## ordered Sc0.8Al0.2N (No. 71)
r2SCAN results
volume: 10.8 Å^3/atom

## zirconium tungsten carbide (Zr4WC5) (No. 166), ε_biax = +1% in the (0001) plane
vdW-DF-C09 results
volume: 12.4 Å^3/atom

## intermetallic W5Co (No. 65)
PBEsol results
volume: 15.0 Å^3/atom

## strontium copper oxide (SrCu2O3) (No. 65), pressurized to 4.5 GPa
PET-OMat-S (machine-learned potential) results
volume: 13.0 Å^3/atom

## CSi11 (P3m1)
r2SCAN+SOC results
volume: 18.6 Å^3/atom

## In2GeSiO7 (No. 8)
LDA results
volume: 12.1 Å^3/atom

## platinum palladium nickel silicide (PtPdNi2Si4) (No. 6), ε_biax = -2.4% in the (010) plane
RPBE results
volume: 13.9 Å^3/atom

## SnGe6Pb (No. 156)
PBEsol results
volume: 26.1 Å^3/atom

## cobalt vanadium silicide (CoVSi2) (No. 123)
PBE results
volume: 11.8 Å^3/atom

## orthorhombic silicon disulfide
PBE+D3(BJ) results
volume: 23.8 Å^3/atom
experiment: volume 24.65 Å³/atom (diffraction)

## Sn3SeTe2 (No. 12)
PET-OMat-S (machine-learned potential) results
volume: 31.1 Å^3/atom

## AlBP2 (No. 187)
vdW-DF-cx results
volume: 23.2 Å^3/atom

## Si5CGe4 (No. 160), ε_biax = +1% in the (0001) plane
GFN1-xTB (tight binding) results
volume: 20.8 Å^3/atom

## intermetallic RhAl2 (No. 123)
LDA results
volume: 16.2 Å^3/atom

## ordered Ta0.5Nb0.5C (No. 74)
SevenNet-0 (machine-learned potential) results
volume: 11.3 Å^3/atom

## Li3AgAuBr5 (Imm2)
PBE+D3(BJ) results
volume: 21.4 Å^3/atom